Calculated properties

Compound  Symmetry  Case  Theory  Remark  Result  experiment
EuRu2Ga10  Cmcm  -  PBE+U  -  maximum local spin moment 6.710 μ_B  -
rhombohedral AgAsO3  R3m, #160  -  PBEsol  doubtful: the cell is unstable against strain in DFT  elastic stiffness constant C11 23.23 GPa; elastic stiffness constant C12 68.44 GPa; elastic stiffness constant C13 -1.77 GPa; elastic stiffness constant C33 27.17 GPa; elastic stiffness constant C44 -76.29 GPa  -
Co3Sn2S2  R-3m  -  r2SCAN  -  total magnetic moment per atom 0.14 μB/atom  saturation moment per atom 0.1329 μB (shandite, magnetometry)
cubic IrSi  F-43m, #216  at 12 GPa  LDA  -  density of electronic states g(E) within roughly 0.2 eV on either side of the Fermi level 0.334 states/eV per atom; average electron speed at the Fermi level 9.091 10⁵ m/s  -
rhombohedral InAlO3  R3c, #161  using the BiAlO3 cell parameters  r2SCAN  -  average nearest-neighbour interatomic distance 1.988 Å; avg. NN distance at the In site (6 neighbors) 2.241 Å  -
cubic Fe3O4  Fd-3m, #227  (110) plane strained biaxially by -1.6%  PBEsol  not the ground state  total magnetic moment per atom 0.86 μB/atom  unstrained Fe3O4 (Fd-3m): saturation moment per atom 0.586 μB (approximate)
cubic AuGaAl  F-43m, #216  -  PBE  without LO-TO splitting  highest optical phonon frequency at Γ 215 1/cm  -
trigonal AgCuSn2  P3m1, #156  -  PBE+D3  -  density of electronic states g(E) within roughly 0.2 eV on either side of the Fermi level 0.431 states/eV per atom  -